Task: estimate the PW91 result for Nb2Mo4IrPt [Pm] (uniaxially strained by +1.6% along [010], zero transverse strain).
Answer: N(E) within ~0.2 eV of E_F 1.194 states/eV per atom, strain-induced change in total energy 5.824 meV per atom and uniaxial stress (+ tensile, − compressive) 6.989 GPa

Task: estimate the PBE result for Mg2SnGeN4 [Pc] (-1% biaxial strain in the (001) plane).
Answer: harmonic mean of the directional hole effective masses 0.488 m_e

Q: What does PBE0@PBE give for GaAlO3 [R3c] (+1.2% (0001) biaxial strain)?
A: The calculated smallest valence-to-conduction band gap at the same k-point is 6.204 eV.
Experimentally, GaAlO3 (alloy, R-3c) has a band gap of 6.45 eV (film, XPS energy-loss onset).

Q: What does r2SCAN give for double perovskite Ba2NiMoO6 [Fm-3m] (remark: not the ground state)?
A: The volume is 13 Å³ per atom.
Experimentally, it has a volume of 13.03 Å³/atom (diffraction).

Task: estimate the r2SCAN result for ordered AlAs0.5Sb0.5 [P3m1].
Answer: volume 26 Å³ per atom

Task: estimate the MEAM (force field) result for CoCu [R-3m].
Answer: Debye temperature from elastic constants 408.8 K

Q: What does LDA give for BaCdPF [P4/nmm]?
A: The volume is 21 Å³ per atom.

Task: estimate the PBE result for GaGe [P6_3/mmc].
Answer: volume 20 Å³ per atom

Q: What does PBE give for ordered Ta0.5Nb0.5N [P3m1]?
A: The N(E) within ~0.4 eV of E_F is 0.300 states/eV per atom.

Q: What does PBE give for ordered Ge1.5Si1.5N4 [P-6] (+2% (0001) biaxial strain)?
A: The lattice parameter a is 8.049 Å, the lattice constant c is 2.995 Å, the crystal density is 4.094 g/cm³, the average nearest-neighbor distance is 1.794 Å, the shortest N–neighbor distance in the first coordination shell is 1.766 Å and the largest N–ligand distance in the first coordination shell is 1.900 Å.

Q: What does GW (G0W0@PBE) give for wurtzite lithium fluoride?
A: The calculated bandgap energy is 12.1 eV.
Measurements on LiF (Fm-3m) find a band gap of 13.6 eV (direct).

Q: What does MACE-MPA-0 (machine-learned potential) give for Hf2ZrC3 [P2_1/m]?
A: The relative energy E_rel (reference: P2/m ordering) is -1.375 meV per atom.

Task: estimate the r2SCAN result for CaZn3O4 [I-42m] (+0.5% strain applied along the [100] axis).
Answer: harmonic mean of the directional hole effective masses 1.151 m_e

Task: estimate the PBEsol result for spinel ferrous orthotitanate [Fd-3m].
Answer: lattice parameter a 8.402 Å, crystal density 5.008 g/cm³ and average nearest-neighbor distance 1.911 Å
Experiment gives it a = 8.53 Å (ulvospinel) and a density of 4.771 g/cm³ (ulvöspinel, calculated from X-ray cell).

Q: What does PBEsol give for Ta4CN [P31m] (+1% (0001) biaxial strain)?
A: The lattice parameter a is 5.365 Å, the lattice constant c is 9.731 Å, the crystal density is 15.40 g/cm³, the average nearest-neighbor distance is 2.161 Å, the shortest N–neighbor distance in the first coordination shell is 2.152 Å and the largest N–ligand distance in the first coordination shell is 2.175 Å.

Task: estimate the PBE result for a sheet of ScSbS3.
Answer: calculated smallest valence-to-conduction band gap at the same k-point 1.895 eV

Q: What does r2SCAN give for WMoAl10 [P312] (-1.5% uniaxial strain along [11-20])?
A: The N(E) within ~0.4 eV of E_F is 0.171 states/eV per atom.

Task: estimate the PET-OMAD-S (machine-learned potential) result for HfZr2TiO8 [C222] (biaxially strained by +3% in the (001) plane, cell otherwise fixed).
Answer: strain-induced change in total energy 26.72 meV per atom and mean in-plane normal stress in the tension-positive convention 10.17 GPa

Task: estimate the PBEsol result for AuPd2Ge [Fm-3m].
Answer: crystal density 12.93 g/cm³, average nearest-neighbor distance 2.720 Å, lattice parameter a 6.281 Å and mean distance between the gold site and the 8 closest atoms 2.720 Å

Task: estimate the PBE result for rock-salt scandium mononitride [Fm-3m] (-1.2% strain applied along the [110] axis).
Answer: N(E) within ~0.2 eV of E_F 0.025 states/eV per atom

Task: estimate the GFN1-xTB (tight binding) result for In4PAs3 [R3m] (remark: without LO-TO splitting).
Answer: maximum zone-center phonon frequency (no LO-TO splitting) 335 cm⁻¹

Task: estimate the PBEsol result for a 2D sheet of ZrMoS4.
Answer: lattice parameter a 3.300 Å, b 5.841 Å, average nearest-neighbor distance 2.437 Å, out-of-plane distance between the outermost atoms 3.185 Å, shortest Zr–neighbor distance in the first coordination shell 2.513 Å and largest Zr–ligand distance in the first coordination shell 2.594 Å

Task: estimate the PBEsol result for SnGe2SiO8 [Cmmm] (-1% strain applied along the [100] axis).
Answer: lattice parameter a 6.173 Å, b 6.339 Å, lattice constant c 5.888 Å, crystal density 6.055 g/cm³, average nearest-neighbor distance 1.856 Å and shortest Si–neighbor distance in the first coordination shell 1.777 Å

Q: What does PBEsol give for rock-salt zinc(II) oxide (+2% strain applied along the [110] axis)?
A: The volume is 10 Å³ per atom.
Experiment gives unstrained ZnO (P63mc) a volume of 11.80 Å³/atom (diffraction).